First-principles data

With HSE06 hybrid DFT, we obtain for L12 SnNi3 (Pm-3m, No. 221) a volume of 12.5 Å³/atom. Measurements on it find a volume of 13.03 Å³/atom (diffraction). Calculations on MgHgSi2P4 (I-4) with DFT-LDA yield a volume of 20.5 Å³/atom.